{"compound": "(010)-oriented AgInS₂ surface", "space_group": "Pna2₁", "system": "8.2-Å-thick slab", "method": "HSE06@PBE", "calculated band gap [eV]": 2.32, "experiment": "bulk AgInS2 (Pna21): band gap 2.01 eV (10 K, photoluminescence)"}
{"compound": "In2SeS", "space_group": "P3m1", "system": "sheet, 4 layers", "method": "PBE+D3(BJ)", "calculated band gap [eV]": 0.83}
{"compound": "NaMgVO₄", "space_group": "Cmcm", "method": "PBE0", "calculated band gap [eV]": 5.81}
{"compound": "ZrPtS₂Se₂", "space_group": "Pm", "system": "sheet, 2-layer stack", "method": "rev-vdW-DF2", "calculated band gap [eV]": 0.42}
{"compound": "cubic BaTiO₃", "method": "DFT-PBEsol", "calculated band gap [eV]": 1.79, "experiment": "band gap 3.41 eV (thermal gap from high-temperature equilibrium conductivity (above 600 C), conductivity minimum vs PO2)"}
{"compound": "Si2CGe", "space_group": "P63mc", "system": "(11-20) surface, 5.1 Å film", "method": "optB88-vdW", "calculated band gap [eV]": 0.00}
{"compound": "(11-20)-oriented In₃P₂Sb surface", "space_group": "P3m1", "system": "6.5-Å-thick slab", "method": "DFT (LDA)", "calculated band gap [eV]": 0.44}
{"compound": "beta-Ga₂O₃", "method": "PBE0@PBE", "calculated band gap [eV]": 4.38, "experiment": "band gap 4.6 eV (beta, monoclinic, powder, 300 K, diffuse reflectance)"}